Computed values

SrPb2SnTe4 [R-3m] by hybrid DFT (HSE06) → calculated bandgap energy 1.21 eV
cubic CsK2Sb by hybrid DFT (HSE06) → calculated bandgap energy 1.77 eV; vs measured: band gap = 1.0 eV
LaGaSe2 [Pm] by r²SCAN+rVV10 → calculated bandgap energy 0.75 eV
Li2Ni3Zn4 [P-3m1] by DFT (r2SCAN) → calculated bandgap energy 0.00 eV
2H-SnS2 by hybrid DFT (HSE06) → calculated bandgap energy 2.32 eV; vs measured: band gap = 2.1 eV (berndtite)
Zn2SnS4 [I-42m] by hybrid DFT (HSE06) → calculated bandgap energy 2.89 eV
Lu2Mn2O7 [Fd-3m] by hybrid DFT (HSE06) → calculated bandgap energy 2.83 eV
Ba2SnS4 [P2_1/c] by hybrid DFT (HSE06) → calculated bandgap energy 3.02 eV
Sc2Mn3Cu9As7 [P-6] by DFT (r2SCAN) → calculated bandgap energy 0.00 eV
Sr2PbO4 [Pbam] by DD-r²SCANH with spin-orbit coupling → calculated bandgap energy 3.47 eV; vs measured: optical gap = 1.75 eV (roughly, at room temperature, by diffuse reflectance, on a powder)
TlNi2S2 [I4/mmm] by DFT (PBEsol) → calculated bandgap energy 0.00 eV; vs measured: band gap = 0 eV (a metal, no gap)
KTm2Cu3Se5 [Cmcm] by hybrid DFT (HSE06) (remark: 4f levels left out) → calculated bandgap energy 1.90 eV
LiOH [P4/nmm] by hybrid DFT (HSE06) → calculated bandgap energy 6.15 eV
Li2CaO2 [P-3m1] by hybrid DFT (HSE06) → calculated bandgap energy 6.39 eV
BaHf(PO4)2 [C2/m] by r²SCAN0 → calculated bandgap energy 7.98 eV
Mn2Ti3O8 [Pmna] by hybrid DFT (HSE06) → calculated bandgap energy 3.60 eV